Calculated properties

SrO (P3m1) was studied in r2SCAN, where its mean atomic volume equals 19 Å3/atom. When SrO (Fm-3m) is measured, the volume is 17.18 Å³/atom (diffraction).
Within r2SCAN, ScMg5Au4 (R-3m) (no spin) is found to have a mean atomic volume of 19 Å3/atom.
K2CuSbSe4 (C2) was studied in r2SCAN+rVV10, where its ρ equals 4.14 g/cc, its formation energy with respect to competing phases equals 91 meV atom⁻¹ and its atomisation energy per atom equals 3.12 eV/atom.
Within r2SCAN, NaLaSe2 (I41/amd) is found to have a shear modulus of 24 GPa and a Young's modulus of elasticity of 60 GPa.
Within PBEsol, LiFeSn (P4/nmm) is found to have an enthalpy of formation of 0.0 eV/atom.
AlTaO4 (P2/c) was studied in r2SCAN, where its ρ equals 7.50 g/cc, its formation energy with respect to competing phases equals 8 meV atom⁻¹ and its atomisation energy per atom equals 7.02 eV/atom. Experiment gives AlTaO4 (alumotantite, Pbcn) a density of 7.47 g/cm³.
KInF4 (Cmcm) was studied in r2SCAN, where its ρ equals 3.59 g/cc and its atomisation energy per atom equals 4.05 eV/atom.
Within HSE06 with spin-orbit coupling, KCuSe (P63/mmc) is found to have a calculated bandgap of 1.3 eV.
Within r2SCAN+rVV10, Ga(IO3)3 (P63) is found to have a mean atomic volume of 14 Å3/atom. As measured, it has a volume of 14.56 Å³/atom (290 K, diffraction).
Within r2SCAN, NaBF4 (I-4) is found to have a ρ of 1.40 g/cc and an atomisation energy per atom of 4.91 eV/atom. In experiments on NaBF4 (orthorhombic, Cmcm), the density is 2.47 g/cm³.
Within r2SCAN, MnRh2S4 (Fd-3m) is found to have a magnetic moment of 0.0 μ_B/atom.
Within r2SCAN, KFe2Cr2Se5 (R3m) is found to have a largest site-resolved magnetic moment of 3.09 μB, a magnetization of 0.00 T, an absolute spin polarisation at the Fermi level of 0.0 % and an energy by which FM order is favored over the best competing order of -20 meV per magnetic atom.
Within PBE, Cs4TlMnS4 (I222) is found to have an enthalpy of formation of -0.9 eV/atom.
Within r2SCAN+rVV10, KGdO2 (R-3m) is found to have a mean atomic volume of 16 Å3/atom.
LaMnGa3 (I-4m2) was studied in r2SCAN, where its ρ equals 6.69 g/cc, its atomisation energy per atom equals 3.71 eV/atom and its N(E_F) equals 0.364 per eV per atom.
Mn3FeB4 (Pm) was studied in PBE, where its ρ equals 6.63 g/cc, its formation energy with respect to competing phases equals -5 meV atom⁻¹, its atomisation energy per atom equals 5.67 eV/atom and its N(E_F) equals 0.42 per eV per atom.
LaTa2O5N (P4/mmm) was studied in r2SCAN, where its magnetic moment equals 0.0 μ_B/atom.
ScOCl (Pmmn) was studied in HSE06+D3, where its mean atomic volume equals 18 Å3/atom.
Within r2SCAN, ErCuSi (P63/mmc) is found to have an enthalpy of formation of -0.7 eV/atom.
Within r2SCAN, Na2Ba(O2)2 (I-42d) is found to have a magnetic moment of 0.0 μ_B/atom.
AuTiS2 (R-3m) was studied in r2SCAN, where its bulk modulus K equals 91 GPa.
LaThN2I (Cmcm) was studied in r2SCAN, where its ρ equals 7.08 g/cc, its formation energy with respect to competing phases equals -71 meV atom⁻¹ and its atomisation energy per atom equals 6.04 eV/atom.
Within HSE06, olivine LiYGeO4 is found to have a calculated minimum vertical gap between the valence and conduction bands of 5.78 eV, a ρ of 4.33 g/cc and a formation energy with respect to competing phases of 12 meV atom⁻¹.
CuNi4O8 (R-3m) was studied in r2SCAN+U, where its magnetic moment equals 0.1 μ_B/atom.